First-principles data

LiBaGaP2 (C2/m), (100) surface, 21.6 Å film / r²SCAN / calculated band gap 0.72 eV
(100) CaBa₂B₂S₆ surface (#12), slab thickness = 14.9 Å / MS2 / electron affinity 2.05 eV
(110) Zn₄Pt₅Fe surface (#123), slab thickness = 4.0 Å / r²SCAN / vacuum work function 4.92 eV
(10-11) alpha-Ti surface (#194), slab thickness = 15.4 Å / HISS / D(E) averaged from about 0.2 eV below to about 0.2 eV above E_F 0.568 states/eV per atom
ZrHfS₂Te₂ (#12) / rVV10 / V/N 27.9 Å³ per atom
TeAsCl (#186), isolated sheet, 2 layers thick / HISS / calculated minimum direct band gap 1.127 eV / hole effective mass m_h* harmonically averaged over directions 0.805 m_0
Al₂CuNiCo (#156), Coᵢ⁰ defect, 30 atoms/cell / WC / D(E) averaged from about 0.4 eV below to about 0.4 eV above E_F 0.624 states/eV per atom
SrBaSiO₄ (#11), Srᵢ⁰ defect, 56 atoms/cell / HSE03+SOC / calculated largest energy gap near the Fermi level 5.370 eV
Ga6PAs5 (Cm) / SevenNet-0 (machine-learned potential) / formation energy per atom -0.36 eV/atom
weberite (AlMgNa₂F₇) / DD-RSH-CAM / calculated largest energy gap near the Fermi level 14.26 eV / calculated HOMO-LUMO energy gap ΔE_HL 14.26 eV
Pb2HgF6 (Immm), (110) surface, 10.0 Å film / HSE06 / ionization potential 7.74 eV
AuRbCl₄ (#15), Oᵢ⁰ defect, 36 atoms/cell / GGA-PBEsol / calculated largest energy gap near the Fermi level 1.391 eV / calculated HOMO-LUMO energy gap ΔE_HL 1.391 eV [experiment: undoped AuRbCl4 (layered ABX4 type, monoclinic, C2/c): optical gap 2.37 eV (powder absorption spectroscopy)]
AlTa₂ZrC₂ (#194) / r²SCAN / D(E) averaged from about 0.4 eV below to about 0.4 eV above E_F 0.268 states/eV per atom
In8N3As5 (Pmm2), P substituting for As (site 1 of 3), 1 in 10 / PET-MAD-S 1.6 (machine-learned potential) / energy of substitution 0.00 eV
ordered Ga₀.₄Al₀.₆N (#12), C(N) defect (site 2 of 3), 1 out of 20 / r²SCAN / cell spin magnetic moment 1 μB / maximum local spin moment 0.273 μB
Zr2TiMoC4 (C2/m), neutral C vacancy (next to 1 Mo, 2 Ti and 3 Zr), 32-atom cell, from the pure elements / PET-OMat-S (machine-learned potential) / formation enthalpy 0.40 eV